crystal & symmetry & case & method & remark & result & experiment \\
\hline
tetragonal ScTa$_{4}$C$_{4}$ & #87 & - & r2SCAN meta-GGA & - & magnetic moment per atom 0.00 μB/atom & - \\
cubic Rh3TmC & Pm-3m & - & r2SCAN meta-GGA & - & r2SCAN square-wire resistivity ρ (w = 8 nm, T = 300 K, any SOC correction included) 204.6 μΩ cm; Drude relaxation time at 300 K (r2SCAN, with any spin-orbit correction) 56.8 fs; phonon contribution to the resistivity at 77 K from Ziman's formula with the r2SCAN functional and any spin-orbit coupling (SOC) correction 4.33 μΩ cm; bare plasma frequency from the r2SCAN functional, after any correction for spin-orbit effects 1.78 eV; phonon-limited temperature coefficient of resistivity α (300 K) 0.378 % per K; resistivity anisotropy ρ$_{max}$/ρ$_{min}$ (r2SCAN, with any spin-orbit correction) 1.00 & - \\
tetragonal Ba$_{5}$AlI$_{4}$ & #87 & - & r2SCAN meta-GGA & - & enthalpy of formation -1.33 eV atom⁻¹ & - \\
orthorhombic Sc$_{2}$Ni$_{2}$Zn & #71 & - & r2SCAN meta-GGA & - & ρ 5.79 g/cc; ΔE vs. competing phases -19 meV/atom; E$_{coh}$ 4.25 eV atom⁻¹; density of states at the Fermi level 0.59 per eV per atom & - \\
Sb2TeSe2 & R-3m & - & HSE06, on the structure from r2SCAN+rVV10, of the electrons alone, at long wavelengths & - & birefringence Δn calculated with HSE06 1.470; HSE06 refractive index 4.980 & - \\
monoclinic Rb$_{2}$Sn$_{2}$S$_{3}$ & #14 & - & HSE06 hybrid DFT & - & theoretical min. direct gap 2.70 eV & - \\
tetragonal ordered In$_{0.5}$Al$_{0.5}$Sb & #115 & - & HSE06 with spin-orbit coupling where it matters, over all directions & - & electron band mass 0.11 m0 & - \\
A15 Ti$_{3}$Sb & - & - & r2SCAN meta-GGA & - & atomic volume 17.9 Å^3/atom & volume = 17.76 Å³/atom (diffraction) \\
SnTe & Pnma & - & r2SCAN, on the structure from r2SCAN+rVV10, of the electrons alone, at long wavelengths & - & n (r²SCAN) 4.494; birefringence Δn (r2SCAN) 0.739 & SnTe (Fm-3m): refractive index = 6.5 \\
trigonal Ba$_{3}$P$_{2}$S$_{8}$ & #164 & - & HSE06 hybrid DFT & - & magnetic moment per atom 0.00 μB/atom & - \\
rhombohedral LaPaS$_{4}$ & #166 & - & strained cells' stresses (r2SCAN) & - & longitudinal elastic constant c$_{l}$ (input to AMSET) 125 GPa & - \\
orthorhombic MnVO$_{4}$ & #74 & - & HSE06 hybrid DFT & - & theoretical min. direct gap 3.42 eV; ρ 4.40 g/cc; ΔE vs. competing phases 9 meV/atom & - \\
K2TcBr6 & Fm-3m & - & r2SCAN+rVV10 & - & ρ 4.01 g/cc; ΔE vs. competing phases 6 meV/atom; E$_{coh}$ 3.20 eV atom⁻¹ & - \\
orthorhombic Nd$_{2}$Zn$_{2}$Ga$_{3}$ & #63 & - & r2SCAN with the coupling to phonons & - & electronic heat capacity coefficient calculated with r2SCAN, after any correction for spin-orbit interaction 7.47 mJ/(mol K²) & - \\
TmMg3Au2 & P-62m & (10-11) surface & r2SCAN meta-GGA & - & surface energy per unit area 1.09 J m⁻² & - \\
YSbTe & Pnma & - & r2SCAN meta-GGA & the doped crystal may be unstable & electron-phonon coupling strength calculated with r2SCAN for 0.1 added electrons per atom 1.17; r2SCAN logarithmically averaged phonon energy ħω_log with 0.1 added electrons per atom 9.0 meV; r2SCAN superconducting transition temperature from anisotropic theory with 0.1 added electrons per atom 10.1 K; T$_{c}$ at 0.1 e/atom electron doping (r2SCAN) 9.7 K & - \\
hexagonal CaPd$_{6}$Sb$_{4}$ & #187 & - & r2SCAN meta-GGA & - & theoretical E$_{gap}$ 0.00 eV & - \\
monoclinic SrAlSiN$_{3}$ & #9 & - & HSE06 hybrid DFT & - & theoretical E$_{gap}$ 4.60 eV & - \\
β-PrZnPO & R-3m & - & HSE06 hybrid DFT & - & atomic volume 18.2 Å^3/atom & - \\
orthorhombic RbIO$_{2}$F$_{2}$ & #29 & (102)-oriented surface & r2SCAN+rVV10 & - & surface energy per unit area 0.36 J m⁻² & - \\
tetragonal MgAs$_{2}$ & #98 & - & r2SCAN+rVV10 & - & magnetic moment per atom 0.00 μB/atom & - \\
hexagonal AlSb & #194 & - & r2SCAN+rVV10, with independent particles & - & film k at 193 nm 2.49; refractive index n of the film at 193 nm 0.57 & - \\
anti-CdI2-type Ta$_{2}$C & - & - & Meep, on r2SCAN & - & 248 nm extinction ratio as a wire-grid polarizer 36.7 dB; wire-grid transmittance T at λ = 248 nm 43 % & - \\
trigonal ordered CdSe$_{0.5}$S$_{0.5}$ & #156 & - & PBEsol, with the gap widened to HSE06's & - & electronic part of the relative permittivity after widening the bandgap to that of HSE06 5.9; total (electronic + ionic) dielectric constant with the gap shifted to that of HSE06 9.7 & - \\
rhombohedral Mg$_{3}$MnNi$_{8}$ & #160 & - & GGA-PBEsol & - & average current spin polarisation with electron–phonon scattering alone 56 %; maximum spin polarization of the phonon-limited current over all directions 57 %; unsigned mean current spin polarisation with phonon scattering alone 56 %; phonon-limited electrical resistivity at 300 K in the lowest-resistivity direction 18.96 μΩ cm & - \\
orthorhombic GeS & #62 & - & perturbation theory (r2SCAN) & - & high-frequency dielectric constant used as input to AMSET 10.6 & - \\
antifluorite K$_{2}$O & - & - & r2SCAN meta-GGA & - & bulk modulus B 33 GPa & - \\
tetragonal Bi$_{2}$OSe$_{2}$ & #129 & temperature: 300, carriers: electrons, doping: 19 & AMSET in r2SCAN with spin-orbit coupling & - & n-type Seebeck coefficient S (10¹⁹ cm⁻³, 300 K, AMSET) -239 uV/K & - \\
tetragonal Sr2CuTeO6 & I4/m & - & Boltzmann equation in r2SCAN+U & without scattering by spins & ratio of maximum to minimum directional lattice thermal conductivity at 300 K from the Boltzmann transport equation with r2SCAN+U 1.28; κ$_{lat}$ along the lowest-conductivity axis (T = 300 K, BTE, r²SCAN+U) 2.41 W m-1 K-1; r2SCAN+U BTE lattice thermal conductivity κ$_{lat}$ at 300 K, averaged over x, y and z 2.85 W m-1 K-1; average κ$_{lat}$ (r2SCAN+U, 300 K, grain size 50 nm) 2.1 W m-1 K-1 & - \\
arsenopyrite-type RuAsS & - & - & r2SCAN+rVV10 & - & theoretical E$_{gap}$ 1.03 eV & optical gap = 1.2 eV (arsenopyrite type, 298 K, approximate, diffuse reflectance) \\
orthorhombic SmTi$_{4}$N$_{6}$ & #63 & - & r2SCAN, from the Fermi surface & - & average Drude plasma frequency 2.52 eV & - \\
tetragonal PrRhGe$_{3}$ & #107 & - & r2SCAN meta-GGA & - & bulk modulus B 107 GPa & - \\